Computed values

Crystal, Symmetry, System, Method, Remark, Result, experiment
TiZrSr2O6, "P4/mbm, tetragonal", -, MACE-MPA-0 (machine-learned potential), -, frequency of the highest optical mode at Γ in the computed cell 794.8 cm^-1; ΔE relative to the I4/m configuration -0.475 meV/atom, -
AlInSb2, "P3m1, trigonal", -, PET-OMAD-S (machine-learned potential), -, cell volume per atom 31.7 Å³/atom, -
AlTi, "P-6m2, hexagonal", -1% (0001) biaxial strain, MACE-MPA-0 (machine-learned potential), -, cell volume per atom 16.2 Å³/atom, -
Pb2RbI5, "I4/mcm, tetragonal", -, DFT-PBEsol, -, directional harmonic mean hole mass ⟨1/mh*⟩⁻¹ 0.895 m0, -
NbZrCN, "P4mm, tetragonal", "biaxially strained by +3% in the (001) plane, cell otherwise fixed", DFT-PBE, -, mean nearest-neighbour (NN) spacing 2.250 angstrom; minimum first-shell coordination distance d_min of N 2.235 angstrom; maximum distance from N to its first-shell neighbors 2.346 angstrom, -
W4S7Se, "P3m1, trigonal", -, optB88-vdW, -, calculated Eg^dir 1.491 eV, -
InAl3Sb4, Pmm2, -2.25% biaxial strain in the (100) plane, MACE-MPA-0 (machine-learned potential), -, cell volume per atom 30.4 Å³/atom, -
Ti2SrBaO6, "Fm-3m, cubic", +3% [111] uniaxial strain, DFT-PBEsol, -, frequency of the lowest Γ-point optical mode (negative values denote imaginary frequencies) -185.6 cm^-1, -
MnV3, "Cmmm, orthorhombic", -, PET-OMat-S (machine-learned potential), -, E_f -0.10 eV atom⁻¹, -
hexagonal ZrBaSe3, "P6_3/mmc, hexagonal", under 1 GPa pressure, DFT-PBE, without LO-TO splitting, highest Γ-point phonon frequency 290 cm^-1, -
VCrO4, "I4_1md, tetragonal", under +2.25% shear between [100] and [001], WC, -, magnetization M 0.50 μ_B/atom, -
Cu4Ni2Pt, "R3m, rhombohedral", -, DFT-PBE, -, electronic density of states near the Fermi level (within about 0.2 eV) 0.668 states/eV per atom, -
Si2CGe, R3m, +3% biaxial strain in the (0001) plane, PET-OMat-S (machine-learned potential), -, cell volume per atom 16.8 Å³/atom, -
VNbN2, "Cm, monoclinic", -, DFT-PBE, -, E_f -1.09 eV atom⁻¹, -
orthorhombic VCuLiO4, -, -3% (010) biaxial strain, DFT-PBEsol, -, largest local spin magnetic moment μ_spin 0.598 μB; energy relative to the unstrained structure 12.32 meV/atom, "unstrained VCuLiO4 (orthorhombically distorted inverse spinel, Imma): ordered moment = 0.31 μB (single crystal, for Cu, elastic neutron diffraction)"
chalcopyrite MgSiN2, "I-42d, tetragonal", -2.4% (001) biaxial strain, DFT-r2SCAN, -, lattice strain perpendicular to the (001) planes 3.500 %, -